formula	space group	case	theory	volume [Å³ per atom]	experiment
rocksalt SnSe	Fm-3m	+1.2% biaxial strain in the (110) plane	LDA	25.9	unstrained SnSe (Fm-3m): volume 27.27 Å³/atom (diffraction)
ordered Hf0.75Ti0.25O2	Amm2	-	GGA-PBE	11.1	-
ordered Ge1.5Si1.5N4	P-6	-1% uniaxial strain along [0001]	PET-OMat-S (machine-learned potential)	11.5	-
SnSiGe2	R3m	-1% biaxial strain in the (0001) plane	GGA-PBEsol	24.4	-
InGa2As3	I-4m2	+1.2% biaxial strain in the (001) plane	PBE+D3(BJ)	25.4	-
AlCu	C2/m	-	GGA-PBE	13.8	-
Pb2SnHf3O9	P-3m1	-	GGA-PBEsol	14.0	-
YNi4B	P6/mmm	+3.6% biaxial strain in the (10-10) plane	r²SCAN	12.7	-
ordered HfS0.5Se0.5Te	P3m1	-	PBE+D3(BJ)	25.7	-
ordered Hg0.5Cd0.5Se0.5Te0.5	Pm	-	GGA-PBEsol	31.5	-
MgCdZnO3	P3m1	+0.75% uniaxial strain along [1-100]	CHGNet 0.3.0 (machine-learned potential)	11.1	-
Ti4CdAlC2	P-6m2	-	MACE-MPA-0 (machine-learned potential)	14.5	-
ZrWVC3	P3m1	-	GGA-PBEsol	10.5	-
Si3C	Pmn21	-	PET-OMAD-S (machine-learned potential)	14.6	-
ordered Rb0.5K0.5CoF4	Pmmn	-	PBE+U	15.3	-
ordered ZnSe0.5Te0.5	R-3m	-	GGA-PBE	21.9	-
ZrCuHg2	F-43m	-	r²SCAN	18.7	volume 21.07 Å³/atom (diffraction)
Al2Ga2PAs3	Cm	-	GFN1-xTB (tight binding)	22.5	-
FeCo2Pt	Pmm2	+0.8% uniaxial strain along [010]	PET-OMat-S (machine-learned potential)	12.5	-
Ca4CI4	I4/mmm	-	GGA-PBEsol	28.4	-
rocksalt HfN	Fm-3m	-	GGA-PBEsol	11.5	volume 11.53 Å³/atom (diffraction)
In3V3N8	Pm	+3.6% biaxial strain in the (001) plane	GGA-PBE	15.3	-
ZnSO4	Pnma	-	PET-OMAD-S+D3(BJ) (machine-learned potential)	11.2	volume 11.48 Å³/atom (diffraction)
Fe9Pt2Pd	P4/mmm	-	LDA	11.9	-
ZnCdIn4Se8	C2	-1% uniaxial strain along [001]	PET-MAD-S 1.6 (machine-learned potential)	28.2	-
ZrSi2O6	C2	-	GGA-PBE	15.9	-
WMoSeTe3	P3m1	at 1 GPa	LDA	22.4	-
Co2PdFe	P21/m	-	GGA-PBEsol	11.8	-
rhombohedral Sb	-	+2.25% biaxial strain in the (11-20) plane	GGA-PBE	33.1	unstrained Sb (R-3m): volume 29.96 Å³/atom (4 K, diffraction)
cubic SrTiO3	-	+3% uniaxial strain along [001]	r²SCAN+D3(BJ)	12.0	unstrained SrTiO3 (Pm-3m): volume 11.91 Å³/atom (diffraction)
B6N5As	R32	-	GFN1-xTB (tight binding)	10.2	-
Cu7Ga	P2/m	-	PET-OMAD-S (machine-learned potential)	11.7	-